r2SCANh run on Pa₃GaN₆ [Cmc2₁, #36] (remark: without LO-TO splitting) finished: maximum zone-center phonon frequency (no LO-TO splitting) = 733 cm-1
r2SCAN+U run on AlMnBO₄ [Pnma, #62] finished: net spin moment = 0.00 μ_B/atom
DFT (r2SCAN) run on Hg₂CsF₆ [Fm3̄m, #225] finished: net spin moment = 0.00 μ_B/atom
DFT (PBEsol) run on Ga₂Ni₂V [P3̄m1, #164] finished: theoretical energy band gap = 0.00 eV
r2SCAN+U run on cubic perovskite FeBaO₃ finished: shear modulus = 95 GPa, Young's modulus (Y) = 235 GPa
r2SCAN+rVV10 run on rhombohedral bismuth triiodide finished: volume = 42.9 A^3/atom; vs lab value: volume = 42.23 Å³/atom (diffraction)
PBEsol with the coupling to phonons, with spin-orbit coupling run on Bi₂La [C2/m, #12] finished: Sommerfeld coefficient with SOC = 4.48 mJ/(mol K²)
r2SCAN, intrinsic part, bands filled at 300 K run on NaCl-type protactinium nitride finished: unconventional spin Hall conductivity (r²SCAN, spin polarisation along the spin flow) = 0 ħ/e S/cm, spin-Hall conductivity (SHC) at the r²SCAN level = 73 ħ/e S/cm
r2SCANh run on InPa3N6 [Ia-3] finished: volume = 15.4 A^3/atom
DD-r2SCANH run on KN₃H [P1, #1] finished: theoretical energy band gap = 6.95 eV
DFT (r2SCAN) run on AlRh₃Fe₂ [P3̄m1, #164] finished: highest magnetic moment on any atom = 3.41 μ_B, saturation magnetization = 1.30 T, magnitude of the spin polarization at the Fermi level = 77 %, energy advantage of parallel spin alignment over the best alternative arrangement = 7 meV per magnetic atom
r2SCAN+rVV10 run on neodymium metaphosphate [C222₁, #20] finished: volumetric mass density = 3.66 g cm⁻³, formation energy ΔE_cp relative to the most competing phases = -5 meV per atom
DFT (r2SCAN) run on (221)-oriented B2 W₀.₅Mo₀.₅ surface finished: γ_surf = 3.57 J/m²
r2SCAN+rVV10 run on Na9CoSi6O18 [R-3] finished: ΔH_f = -2.52 eV per atom
DFT (r2SCAN) run on NbRuN [P4/nmm, #129] (remark: the magnetic order is undecided) finished: highest magnetic moment on any atom = 0.06 μ_B, saturation magnetization = 0.02 T, magnitude of the spin polarization at the Fermi level = 8 %, energy advantage of parallel spin alignment over the best alternative arrangement = 0.2 meV per magnetic atom
DFT (r2SCAN) run on Ge₄SiO₄TeSe₅ [C222₁, #20] finished: volume = 29.3 A^3/atom